Simulation summary

compound	symmetry	system	functional	remark	result	measured
NiScAs	P63/mmc, hexagonal	-	the RPA on formation and cohesion (on PBEsol's orbitals)	from grey As	formation energy in the random phase approximation -1.01 eV/atom	-
tantalum carbide	P63/mmc, hexagonal	-	DFT-r2SCAN	-	E_f -0.6 eV/atom	TaC (Fm-3m): formation enthalpy = -35 kcal/mol (298 K)
sodium manganese phosphate	R-3, rhombohedral	-	r²SCAN+U	-	V/N 13 A^3/atom	NaMnPO4 (Pnma): volume = 11.46 Å³/atom (diffraction)
TcReSr2O6	I4/m, tetragonal	-	DFT-r2SCAN	-	V/N 12 A^3/atom	-
TaK2Br6	I4/mmm, tetragonal	-	DFT-r2SCAN	-	E_f -1.5 eV/atom	-
In2Rh3La5	I213, cubic	-	DFT-r2SCAN	-	density ρ 7.69 g/cm³; energy of cohesion 4.82 eV/atom; N(E_F) 1.06 per eV per atom	-
cubic SrTiO3	Pm-3m	-	DFT-HSE06	-	calculated direct gap E_g^dir 3.71 eV	smallest direct gap = 3.77 eV (cubic perovskite, single crystal, 300 K, spectroscopic ellipsometry)
tetragonal germanium phosphide	-	-	DFT-r2SCAN	-	E_f 0.1 eV/atom	GeP (C2/m): formation enthalpy = -21 kJ/mol (298.15 K)
CsK(ClO4)2	R-3m	-	DFT-HSE06	-	calculated direct gap E_g^dir 7.76 eV; density ρ 2.82 g/cm³; energy above the convex hull of competing phases 59 meV per atom	-
lithium tetrafluoroborate	Cmcm, orthorhombic	-	r²SCAN0	-	calculated direct gap E_g^dir 12.67 eV; density ρ 2.56 g/cm³; energy above the convex hull of competing phases 7 meV per atom	LiBF4 (P3121): density = 1.967 g/cm³
PtPdSi	P4/nmm, tetragonal	no spin	DFT-r2SCAN	-	V/N 15 A^3/atom	-
CuCoF6	P21/c	-	r²SCAN+U	-	density ρ 4.27 g/cm³	-